Computed values

hexagonal Cu1 Sn1 Sr1 (P6₃/mmc) (using the SrCuGe cell parameters) was studied in r2SCAN meta-GGA (remark: without LO-TO splitting), where its highest zone-center phonon frequency equals 278 cm-1.

Within SevenNet-l3i5 (machine-learned potential), tetragonal Ge1 La3 Zn2 (P4/mmm) (remark: without LO-TO splitting) is found to have a highest zone-center phonon frequency of 132 cm-1.

cubic Cd1 Hf3 N4 (Pm-3m) was studied in r2SCAN meta-GGA (remark: without LO-TO splitting), where its highest zone-center phonon frequency equals 579 cm-1.

cubic Al1 As1 Ni1 (F-43m) was studied in HSE06 hybrid DFT (remark: without LO-TO splitting), where its highest zone-center phonon frequency equals 276 cm-1.

Within HISS, trigonal GeS₂ (germanium disulfide) (P3₁21) (remark: without LO-TO splitting) is found to have a highest zone-center phonon frequency of 442 cm-1.

Y2O3 (P63/mmc) was studied in r2SCAN meta-GGA (remark: without LO-TO splitting), where its highest zone-center phonon frequency equals 598 cm-1. In experiments on Y2O3 (Ia-3), the highest zone-centre phonon is 592 cm⁻¹ (powder, Raman).

Within HISS, tetragonal In1 Ta3 (P4/mmm) (remark: without LO-TO splitting) is found to have a highest zone-center phonon frequency of 193 cm-1.

zinc-blende magnesium selenide (-1.2% (001) biaxial strain) was studied in GGA-PBEsol (remark: without LO-TO splitting), where its highest zone-center phonon frequency equals 278 cm-1.

Within GGA-PBEsol, orthorhombic Pt1 Rh3 (Cmmm) (remark: without LO-TO splitting) is found to have a highest zone-center phonon frequency of 243 cm-1.

monoclinic Ag1 Au4 In1 (C2/m) (uniaxial [001] strain of -0.8%) was studied in r2SCAN meta-GGA (remark: without LO-TO splitting), where its highest zone-center phonon frequency equals 152 cm-1.

Within HSE06 hybrid DFT, rhombohedral Cu3 Pt4 (R3) (remark: without LO-TO splitting) is found to have a highest zone-center phonon frequency of 197 cm-1.

Within GGA-PBEsol, tetragonal Cs1 Rb2 Se4 Ta1 (I-42m) (remark: without LO-TO splitting) is found to have a highest zone-center phonon frequency of 268 cm-1.

cubic O4 Pb1 Zn2 (Fd-3m) was studied in MACE-MPA-0 (machine-learned potential) (remark: without LO-TO splitting), where its highest zone-center phonon frequency equals 549 cm-1.

Within DFT-LDA, SnPbSi (P3m1) (remark: without LO-TO splitting) is found to have a highest zone-center phonon frequency of 439 cm-1.

trigonal Ga1 In1 Mo2 O8 (P-3m1) was studied in r2SCAN meta-GGA (remark: without LO-TO splitting), where its highest zone-center phonon frequency equals 998 cm-1.

Within GGA-PBEsol, Nb4AsP3 (Pmm2) (-1.5% biaxial strain in the (001) plane) (remark: without LO-TO splitting) is found to have a highest zone-center phonon frequency of 392 cm-1.